Calculated properties

According to CHGNet 0.3.0 (machine-learned potential), A15 Ta3Au in Pm-3n (-2.4% uniaxial strain along [110]) has a mean atomic volume of 18.0 Å^3/atom. When unstrained Ta3Au (Pm-3n) is measured, the volume is 17.78 Å³/atom (diffraction).
At the PBEsol+DMFT level, rhombohedral Y3Fe2Co6Ni in #166 shows a largest screened d-shell local moment in the paramagnetic phase of 1.801 Bohr magnetons, a largest instantaneous d-shell moment m_inst of 2.353 Bohr magnetons and a quasiparticle mass renormalization of 2.890.
According to r2SCAN+D4, orthorhombic C7Cl9N in #43 has a mean atomic volume of 20.9 Å^3/atom.
According to PBEsol+SOC, K3OsS4 in I4/mmm has a near-Fermi-level density of states (DOS, window half-width ≈ 0.2 eV) of 0.717 states/eV per atom, a largest single-site spin moment (m_max) of 0.317 Bohr magnetons and a largest orbital moment magnitude on any atom of 0.028 Bohr magnetons.
According to DFT-r2SCAN, cubic LiAg2F4 in #227 has a mean atomic volume of 13.6 Å^3/atom.
At the SG4 level, VMo3 in Fm-3m shows a c44 of 92.65 GPa, a Hill-averaged Poisson ratio of 0.312, a speed of sound (longitudinal, polycrystalline) of 6.591 km/s, a shear sound speed (polycrystalline) of 3.448 km/s and a Θ_D (elastic) of 468.2 K.
At the SOGGA11 level, tetragonal SeO3 in #114 shows a theoretical lowest direct band-gap energy E_dir of 2.943 eV.
At the DFT-PBEsol level, tetragonal LuNbO4 in #141 shows an average electron effective mass of 0.99 m0.
At the AM05 level, monoclinic YAgSSe in #4 (pressurized to 8 GPa) shows a mean atomic volume of 20.1 Å^3/atom.
At the BEEF-vdW level, tetragonal Ni4Pd3 in #139 (lattice parameters set to Ni4Ag3 values) shows a magnetization M of 0.52 μB per atom.
According to MACE-MPA-0 (machine-learned potential), trigonal Ti3Co2Cu in #164 has a mean atomic volume of 13.6 Å^3/atom.
At the DFT-r2SCAN level, orthorhombic YTi2Ge4 in #71 shows a heat of formation of -0.54 eV/atom.
According to mTASK, SrCaY4O8 in Amm2 (+2.4% biaxial strain in the (001) plane, other dimensions held) has a theoretical lowest direct band-gap energy E_dir of 5.319 eV.
According to DFT-HSE06, cubic K2ZrTaO6 in #225 (+2.25% (001) biaxial strain) has a theoretical VBM–CBM gap of 0.00 eV.
At the DFT (LDA) level, TiAg in P4/mmm shows a c13 of 116.0 GPa, a c33 of 210.7 GPa, a c44 of 81.44 GPa, a Hill-averaged Poisson ratio of 0.358, a speed of sound (longitudinal, polycrystalline) of 4.935 km/s and a shear sound speed (polycrystalline) of 2.318 km/s.
According to MACE-MPA-0 (machine-learned potential), Cu2GeTe3 in Cm (Cm order) has a shear sound speed (polycrystalline) of 1.538 km/s and a Θ_D (elastic) of 169.6 K.
According to MACE-MPA-0 (machine-learned potential), Fe5Co4Mn in P4/mmm has a min. optical phonon freq. at Γ (imag. as negative) of 90.85 1/cm.
At the rev-vdW-DF2 level, orthorhombic N2O in #62 (pressurized to 2 GPa) (remark: doubtful) shows a harmonic mean of the directional hole effective masses of 3.245 m0.
According to MACE-MPA-0+D3(BJ) (machine-learned potential), C4H16Cl6N2Pt in Immm (-2.4% uniaxial strain along [100]) has a strain energy E_s of 0.516 meV per atom and a uniaxial tensile stress (negative in compression) of -0.536 GPa.
At the PET-OMAD-S (machine-learned potential) level, tetragonal CsNaBr2 in #129 (+0.75% (001) biaxial strain) shows a strain energy E_s of 0.415 meV per atom and a half-trace of the in-plane stress tensor (compression negative) of 0.235 GPa.
At the PET-OMat-S (machine-learned potential) level, hexagonal YZnAl in #194 shows a mean atomic volume of 20.7 Å^3/atom.
According to DFT (LDA), monoclinic C10H4N2S2 in #14 has a theoretical VBM–CBM gap of 1.80 eV.
At the DFT-PBEsol level, Mo3AlC2 MAX phase shows a B_0 of 231 GPa.
At the rigid-ion Morse (force field) level, rutile-type ZrO2 in #136 shows a mean atomic volume of 12.8 Å^3/atom. When ZrO2 (P21/c) is measured, the volume is 11.73 Å³/atom (298 K, diffraction).
At the DFT-PBEsol level, orthorhombic Sc2VAsO8 in #38 (lattice parameters set to Sc2NbVO8 values) shows a harmonic mean of the directional hole effective masses of 2.019 m0.
According to DFT-r2SCAN, Sr2LaFe3O9 in P-3m1 has an a-axis length of 5.449 Å, a c-axis lattice parameter of 6.668 Å, a ρ_calc of 6.060 g/cm3, an average nearest-neighbor distance ⟨d_NN⟩ of 2.080 Å, a minimum first-shell coordination distance d_min of Fe of 1.918 Å and a distance from Fe to its farthest first-shell neighbor of 1.932 Å.
At the rev-vdW-DF2 level, AsTe2 in C2/m (-3% uniaxial strain along [100]) shows a mean atomic volume of 30.6 Å^3/atom.
According to DFT-PBEsol, tetragonal BaLa2FeS5 in #140 (ferromagnetic) has a mean atomic volume of 22.8 Å^3/atom.
According to DFT-PBEsol, hexagonal Zr2FeAl3 in #194 (remark: not the ground state) has a mean atomic volume of 16.2 Å^3/atom.
At the DFT-r2SCAN level, rhombohedral NiGaSi2O6 in #146 shows a magnetization M of 0.11 μB per atom.
According to OFR2, orthorhombic Cu3AsS4 in #25 has a near-Fermi-level density of states (DOS, window half-width ≈ 0.4 eV) of 0.498 states/eV per atom.
At the TPSS level, Al3B4N6As in R3m shows a mean atomic volume of 9.0 Å^3/atom.